First-principles data

Li2Sr3Fe4O11 (Cmmm); r²SCAN+U; volumetric mass density 5.08 g/cm^3; decomposition energy (negative if stable) 23 meV atom⁻¹; D(E_F) 0.08 per eV per atom
tetragonal Ge2Os2Th (P4/nmm); r²SCAN; magnetic moment per atom 0.0 μB per atom
tetragonal O6Ta2Zn (P42/mnm); HSE06; theoretical minimum direct energy gap 4.51 eV [observed: O6Ta2Zn (Pbcn): band gap 4.36 eV]
TaMn4Fe3 (P-3m1); r²SCAN; mean atomic volume 13 Å^3/atom
triclinic Cr2O5·H2O (P1); r²SCAN; heat of formation -1.6 eV/atom
triclinic H2OSi (P-1), scheme: MBD, parts: molecules; PBE+MBD; equilibrium volume V_0 at the PBE+MBD level 12.30 Å^3/atom; crystal lattice energy calculated with MBD-corrected PBE 79.9 kJ/mol
tetragonal BaBr4Pb (I41/amd); r²SCAN+rVV10; volumetric mass density 5.26 g/cm^3; decomposition energy (negative if stable) 43 meV atom⁻¹; crystal binding energy relative to isolated atoms 3.64 eV/atom
tetragonal Cl5O4P (I-4); r²SCAN+D4; heat of formation -0.5 eV/atom
Na2Ni3Se4 (Immm); r²SCAN; mean atomic volume 19 Å^3/atom
monoclinic FeGeHMn2O8 (Pm); r²SCAN; E(lowest non-FM order) − E(FM) -58 meV per magnetic atom
trigonal Be4Ge2Sc3 (P-3m1); r²SCAN; mean atomic volume 15 Å^3/atom
monoclinic Co15Cu2Y2 (C2); r²SCAN; heat of formation -0.1 eV/atom
hexagonal PtSnY (P-62m); r²SCAN; mean atomic volume 22 Å^3/atom
monoclinic GaMoO3 (C2/m); r²SCAN+U; magnetic moment per atom 0.0 μB per atom
rhombohedral Al2BrLa2 (R-3m); PBE; heat of formation -0.9 eV/atom
orthorhombic BeH4Mg (Cmcm); r²SCANh; magnetic moment per atom 0.0 μB per atom
monoclinic AgCd3KS4 (Cm); HSE06; theoretical band gap E_g 1.7 eV
orthorhombic F7NiRbZr (Amm2); r²SCAN+U; largest site-resolved magnetic moment 1.76 μB; magnetization 0.00 T; E(lowest non-FM order) − E(FM) -16 meV per magnetic atom
La2AuNBr2 (Ibam); r²SCAN; bulk modulus K 41 GPa
orthorhombic GaNi2 (Pnma), without spin polarization; r²SCAN; bulk modulus K 192 GPa
rhombohedral Ba2IrO6Sr (R-3); r²SCAN; largest site-resolved magnetic moment 1.17 μB; magnetization 0.00 T; E(lowest non-FM order) − E(FM) -40 meV per magnetic atom
orthorhombic Fe3NaO5 (Pnnm); r²SCAN+U; volumetric mass density 4.61 g/cm^3; decomposition energy (negative if stable) 17 meV atom⁻¹
orthorhombic AgCs3Ge4 (Pmmn); r²SCAN+rVV10; bulk modulus K 20 GPa
cubic HfNbOs2 (Fm-3m); r²SCAN; heat of formation -0.4 eV/atom
tetragonal S2Si (I4122); HSE06+D3; mean atomic volume 21 Å^3/atom [observed: S2Si (I-42d): volume 21.34 Å³/atom (diffraction)]
Th2TeI2 (R-3m); PBE; mean atomic volume 37 Å^3/atom
BeAlBO4 (R3); PBE0; heat of formation -2.8 eV/atom
tetragonal Rb3TaTe4 (P-421c); PBE; mean atomic volume 45 Å^3/atom
Th3As4 (I-43d); r²SCAN+U; volumetric mass density 9.37 g/cm^3
tetragonal Ba2BiLuO6 (I4/m); HSE06; theoretical band gap E_g 3.4 eV
Pt2RhTe4 (P-3m1); r²SCAN+rVV10; heat of formation -0.3 eV/atom
cubic CoMnRh2 (Fm-3m); r²SCAN; theoretical band gap E_g 0.0 eV